crystal	space group	case	method	remark	result	observed
Sr2TiSnO6	Fm-3m	-	vdW-DF-C09	-	mean electron effective mass 0.46 electron masses	-
wurtzite InSb	-	uniaxial strain ε = +2.4% along [11-20]	PET-OMat-S (machine-learned potential)	-	energy relative to the unstrained cell 3.084 meV/atom; uniaxial stress, positive in tension 1.136 GPa	-
GaBC	P-6m2	-	DFT-PBE	-	lattice constant a 2.749 Å; lattice constant c 4.995 Å; density 4.700 g/cm³; mean distance to the nearest neighbour 1.975 Å	-
TaSi2	Fddd	-	MACE-MPA-0 (machine-learned potential)	-	volume 14.5 Å³ per atom	TaSi2 (P6422): volume 14.47 Å³/atom (diffraction)
Sb<sub>6</sub>SSe<sub>2</sub>Te<sub>6</sub>	-	sheet	hybrid DFT (HSE06)	doubtful	ionization potential 5.28 eV	-
Cd2LaSbO6	R-3	-	DFT-PBEsol	without LO-TO splitting	highest zone-center phonon frequency 682 cm⁻¹	-
NaLa<sub>4</sub>FeO<sub>8</sub>	Cmmm	-	PBE+U	-	computed gap between filled and empty bands at the mesh's k-points, which can be wider than the band gap (0 if under 0.1 eV) 1.63 eV	-
Ga3AlAs4	I-42m	+1.5% biaxial strain in the (100) plane	DFT-PBEsol	-	volume 23.4 Å³ per atom	-
ScY<sub>2</sub>Zn<sub>8</sub>In	Pmm2	-	DFT-PBE	-	volume 19.1 Å³ per atom	-
Sn<sub>2</sub>Si<sub>3</sub>CGe<sub>4</sub>	R3m	-	DFT-PBE	-	formation energy 0.40 eV per atom	-
half-Heusler HfNiSi	-	(001) plane strained biaxially by -3%	GW (G0W0 from PBE)	-	computed band gap 1.23 eV	-
MnFeNi<sub>2</sub>	Pmmm	-	MACE-MPA-0 (machine-learned potential)	-	elastic Debye temperature 482.1 K	-
TaNbN2	Cm	-1.2% uniaxial strain along [001]	revTPSS	-	density of states within about 0.4 eV of the Fermi level 0.126 states/eV per atom	-
Sc<sub>2</sub>InGaSe<sub>6</sub>	R3	(0001) plane strained biaxially by +3%	SevenNet-0 (machine-learned potential)	-	volume 25.3 Å³ per atom	-
NbP	P-6m2	(0001) plane strained biaxially by +0.75%	DFT-PBE	-	density of states within about 0.2 eV of the Fermi level 0.288 states/eV per atom; mean Fermi velocity 3.142 10⁵ m/s; energy relative to the unstrained cell 1.492 meV/atom; mean in-plane stress, positive in tension 1.954 GPa	-
KLaHf<sub>2</sub>O<sub>6</sub>	I-42m	-	DFT (r2SCAN)	doubtful	formation energy -3.63 eV per atom	-